{"formula": "Al2Ga2InN5", "sg": "Cm, #8", "xc": "WC", "calculated widest gap near the Fermi level [eV]": 0.972, "calculated gap between filled and empty levels [eV]": 0.972}
{"formula": "MgAl2O4", "sg": "R3m", "case": "Si substituting for Al (4-fold site), 1 in 8", "xc": "r2SCAN", "calculated widest gap near the Fermi level [eV]": 2.060, "calculated gap between filled and empty levels [eV]": 1.014}
{"formula": "tungstenite (tungsten(IV) sulfide)", "sg": "P63/mmc, #194", "measured": "band gap = 1.4 eV (2H, bulk, indirect)", "xc": "HSE06@PBE", "remark": "doubtful: the step to a band edge, which was taken from another method's bands, may not hold here", "calculated widest gap near the Fermi level [eV]": 1.536, "calculated gap between filled and empty levels [eV]": 1.536}
{"formula": "SnTiSrBaO6", "sg": "F-43m, #216", "case": "La_Sr center, 1 in 4", "xc": "PBEsol", "remark": "doubtful: the moment doesn't fit the electron count, so bands are partly filled on this k-mesh", "calculated widest gap near the Fermi level [eV]": 3.049, "calculated gap between filled and empty levels [eV]": 0.000}
{"formula": "Ge3Si3N8", "sg": "P-6, #174", "case": "S_N center (next to 1 Ge and 2 Si), 1 in 24", "xc": "revPBE", "calculated widest gap near the Fermi level [eV]": 2.111, "calculated gap between filled and empty levels [eV]": 0.000}
{"formula": "w-boron nitride", "case": "neutral V_B center, 48-atom cell", "measured": "undoped BN (hexagonal, P63/mmc): band gap = 6.0 eV (direct)", "xc": "HSE06@PBE", "calculated widest gap near the Fermi level [eV]": 4.763, "calculated gap between filled and empty levels [eV]": 1.858, "net spin moment of the cell [μB]": 3, "largest spin moment on one atom [μB]": 0.233}
{"formula": "cubic strontium tin oxide", "sg": "Pm-3m, #221", "case": "Hf_Sn center, 1 in 8", "measured": "SrSnO3 (Pnma): optical gap = 3.88 eV (298 K, direct allowed transition, undoped, UV-visible absorption)", "xc": "HSE06@PBE", "calculated widest gap near the Fermi level [eV]": 3.391, "calculated gap between filled and empty levels [eV]": 3.391}
{"formula": "Al3PAsSb", "sg": "P3m1, #156", "xc": "PBEsol", "calculated widest gap near the Fermi level [eV]": 0.412, "calculated gap between filled and empty levels [eV]": 0.412}
{"formula": "ZnHgSeTe", "sg": "R3m, #160", "case": "neutral Te_i center, 28-atom cell", "xc": "PBEsol", "calculated widest gap near the Fermi level [eV]": 0.427, "calculated gap between filled and empty levels [eV]": 0.427}
{"formula": "AlScN2", "sg": "P3m1, #156", "xc": "PBEsol0", "calculated widest gap near the Fermi level [eV]": 5.348, "calculated gap between filled and empty levels [eV]": 5.348}
{"formula": "SnTiSr2O6", "sg": "I4/m, #87", "case": "neutral V_O center (4-fold site), 30-atom cell", "xc": "r2SCAN+D3(BJ)", "calculated widest gap near the Fermi level [eV]": 1.960, "calculated gap between filled and empty levels [eV]": 1.960}
{"formula": "Al4P2AsSb", "sg": "Pm", "xc": "HSE06", "calculated widest gap near the Fermi level [eV]": 1.357, "calculated gap between filled and empty levels [eV]": 1.357}
{"formula": "MoW3S7Se", "sg": "P3m1, #156", "xc": "LDA", "calculated widest gap near the Fermi level [eV]": 0.659, "calculated gap between filled and empty levels [eV]": 0.659}
{"formula": "BaK2Si4", "sg": "Ima2, #46", "xc": "PBE0", "calculated widest gap near the Fermi level [eV]": 2.508, "calculated gap between filled and empty levels [eV]": 2.508}
{"formula": "stishovite (silicon(IV) oxide)", "sg": "P42/mnm, #136", "measured": "optical gap = 8.75 eV (single crystal, 290 K, optical absorption threshold)", "xc": "HSE06@PBE", "calculated widest gap near the Fermi level [eV]": 7.853, "calculated gap between filled and empty levels [eV]": 7.853}
{"formula": "Sn3PtS7Se", "sg": "R3m", "xc": "r2SCANh", "calculated widest gap near the Fermi level [eV]": 1.509, "calculated gap between filled and empty levels [eV]": 1.509}